DFT results

Within r2SCAN with the coupling to phonons, LaRe2Si2 (#74) is found to have a Sommerfeld coefficient γ in r2SCAN of 4.09 mJ/(mol K²). LiF was studied in DFT-HSE06, where its computed least direct gap equals 11.79 eV. When it is measured, the band gap is 13.6 eV (NaCl structure). PdTl3I (Pm-3m) was studied in r2SCAN+rVV10, where its energy above competing phases equals 35 meV/atom and its states at Fermi level equals 0.20 per eV per atom. Within DFT-r2SCAN, Pd2CuH2 (#139) is found to have a density of 9.89 g/cm³, an energy above competing phases of 17 meV/atom, a cohesive energy of 3.43 eV/atom and a states at Fermi level of 0.18 per eV per atom. Within DFT-r2SCAN, Th3SiC (#63) is found to have a density of 10.12 g/cm³, an energy above competing phases of 31 meV/atom, a cohesive energy of 6.51 eV/atom and a states at Fermi level of 0.65 per eV per atom. hexagonal La2O2S (P-3m1) was studied in an independent-particle absorption spectrum (r2SCAN, shifted to G0W0's gap), where its spread of the onset of absorption between polarisations equals 0.07 eV and its computed height of the onset of absorption above the band gap equals 0.89 eV. Cs3TaSe4 (Pnma) was studied in r2SCAN+rVV10 with independent particles and HSE06's gap, where its electronic permittivity by independent particles equals 4.35, its Abbe number equals 10.6, its spread of the onset of absorption between polarisations equals 0.04 eV and its absorption coefficient at 589 nm equals 0.00 per μm. Mg6Hg3Ga2 (#72) was studied in DFT-r2SCAN, where its net magnetic moment equals 0.00 μB per atom. KWO3 (#221) was studied in phonons alone in PBEsol, at 300 K, where its mean free path of electrons at 300 K equals 25.5 nm. Within r2SCAN+rVV10, Bi(BF4)F2 (P-1) is found to have a formation energy of -2.86 eV per atom. PbHgF4 (#166) (temperature: 300) was studied in PET-OMAD, anharmonic (SCPH), at 300 K (on a structure that the potential relaxed and DFT didn't), where its volume at 300 K by SCPH in a learned potential equals 15.94 Å³ per atom. BaTaNbO6 (#99) was studied in DFT-r2SCAN, where its volume equals 14.4 Å³ per atom. Within DFT-HSE06, Mg2WRe2O12 (#15) is found to have a computed band gap of 4.55 eV. Within r2SCAN+rVV10, CaMg5Sb2As2 (P-3m1) is found to have a formation energy of -0.80 eV per atom. Ca2Mg2Hg (#139) was studied in DFT-r2SCAN, where its width of the hyperbolic range of photon energy equals 0.00 eV, its chroma C* equals 9, its lightness L* equals 92, its redness a* equals -2, its yellowness b* equals 9 and its least plasma energy over polarisations equals 4.05 eV. Within r2SCAN with spin-orbit coupling, Na3AuO (Pm-3m) is found to have a spin splitting at the valence edge in r2SCAN of 0.000 meV, a Rashba coefficient of the valence edge in r2SCAN of 0.00 eV Å, a spin splitting at the conduction edge in r2SCAN of 0.000 meV, a Rashba coefficient of the conduction edge in r2SCAN of 0.00 eV Å and a valley splitting of the valence edge in r2SCAN of 0.000 meV. CaAu2O4 (#88) was studied in DFT-HSE06, where its net magnetic moment equals 0.00 μB per atom. PdPtI8 (#47) was studied in rev-vdW-DF2, where its net magnetic moment equals 0.00 μB per atom. Within PBEsol, quasi-harmonic to first order, Li3PrBi2 (#164) is found to have a mean linear thermal expansion at 300 K by PBEsol of 21.0 10⁻⁶/K, a mean Grüneisen parameter at 300 K by PBEsol of 1.51 and a thermal pressure coefficient at 300 K by PBEsol of 2.47 MPa/K. SrNiF6 (#148) (temperature: 300) was studied in r2SCAN+U, where its lattice thermal conductivity in its best direction at 300 K by the Boltzmann equation in r2SCAN equals 3.72 W/(m K), its lattice thermal conductivity in r2SCAN at 300 K in the worst direction equals 2.13 W/(m K), its ratio of the lattice thermal conductivity in r2SCAN at 300 K in the best direction to that in the worst equals 1.7, its mean lattice thermal conductivity with one isotope of each element at 300 K by the Boltzmann equation in r2SCAN equals 2.67 W/(m K), its mean width of the phonons, as a share of their frequency, at 300 K by the Boltzmann equation in r2SCAN equals 2.6 % and its share of the lattice thermal conductivity that is tunnelling between modes at 300 K by the Boltzmann equation in r2SCAN equals 8 %. WSe2 (P-6m2) was studied in DFT-HSE06, where its computed band gap equals 1.91 eV. Experimentally, WSe2 (P-6m2) has an optical gap of 1.74 eV (film, 1 layer, 0 K, photoluminescence of the neutral exciton). Within r2SCAN+rVV10, averaged at 300 K, CuTe2I (#14) is found to have a mean hole mass of 1.49 mₑ. NbSiB (#63) was studied in DFT-r2SCAN, where its resistivity at 300 K of a square wire 8 nm wide in r2SCAN equals 25.0 μΩ cm. Within r2SCAN+rVV10, La2BeSi5 (#38) is found to have a volume of 19.0 Å³ per atom.